Simulation summary

Calculations on a (010) film of CdHg2Te3 (about 14 Å thick ({110} on the underlying cubic axes), with Se for the outermost Te) with hybrid DFT (HSE06) yield a computed smallest direct gap of 1.036 eV. Calculations on the (010) surface of Ta2O5 (space group Pmmn) (13.1 Å film) with DFT (PBE) yield a computed smallest direct gap of 2.244 eV. Experiment gives bulk Ta2O5 (Amm2) a band gap of 4.0 eV (powder, diffuse reflectance). Calculations on a sheet of H2ZnO2 (space group P-3m1) (3 layers) with r²SCAN+D3(BJ) yield a computed smallest direct gap of 3.029 eV. With DFT (r2SCAN), we obtain for the (100) surface plane of ordered Hf₀.₅Ti₀.₅O₂ (space group No. 12) (18.1-Å-thick slab) a computed smallest direct gap of 3.878 eV. Calculations on the (110) surface plane of orthorhombic tridymite (silica) (space group No. 20) (4.4-Å-thick slab) with HSE06@PBE yield a computed smallest direct gap of 7.452 eV. Experiment gives bulk SiO2 (P42/mnm) an optical gap of 8.75 eV (single crystal, 290 K, optical absorption threshold). Calculations on the (010) surface of α-SnS (space group Pnma) (8.0 Å film) with HSEsol yield a computed smallest direct gap of 1.665 eV. Experiment gives bulk SnS (orthorhombic puckered-layer (Pmcn), Pnma) a smallest direct gap of 1.28 eV (300 K, polarized reflection/transmission). With HSE06@PBE, we obtain for a 2D form of ordered InTe₀.₅Se₀.₅ (space group No. 160) (1 monolayer) a computed smallest direct gap of 1.779 eV. Calculations on the (001) surface plane of titanium dioxide (space group No. 62) (4.5-Å-thick slab) with DFT (PBEsol) yield a computed smallest direct gap of 2.246 eV. Experimentally, bulk TiO2 (anatase, I41/amd) has a smallest direct gap of 3.98 eV (experiment quoted from earlier work). With PBE+D3, we obtain for the (010) surface of Ca2PbO4 (space group Pbam) (5.0 Å film) a computed smallest direct gap of 1.785 eV. Calculations on the (001) surface of TaNO (space group C2/m) (12.8 Å film) with DFT (r2SCAN) yield a computed smallest direct gap of 2.132 eV. Experiment gives bulk TaNO (C2/m) a smallest direct gap of 2.59 eV (powder, optical). Calculations on CsCl-type CsBr (space group Pm-3m) with r²SCAN+D3(BJ) yield a computed smallest direct gap of 5.353 eV. When it is measured, the band gap is 7.3 eV. Calculations on the (100) surface plane of YSc₂In₃N₆ (space group No. 12) (7.0-Å-thick slab) with DFT (PBEsol) yield a computed smallest direct gap of 1.715 eV. Calculations on the (001) surface plane of tetragonal lithium indium oxide (7.1-Å-thick slab) with HSE06@PBE yield a computed smallest direct gap of 2.894 eV. Calculations on the (100) surface plane of ordered In₀.₆Ga₀.₄As (space group No. 44) (8.4-Å-thick slab) with DFT (r2SCAN) yield a computed smallest direct gap of 1.344 eV. Calculations on monoclinic indium monoselenide with PBE+D3(BJ) yield a computed smallest direct gap of 1.014 eV. In experiments on InSe (layered), the smallest direct gap is 1.42 eV (optical). Calculations on the (112̄0) surface plane of GaAl₂As₃ (space group No. 156) (10.1-Å-thick slab) with PBE0@PBE yield a computed smallest direct gap of 2.435 eV.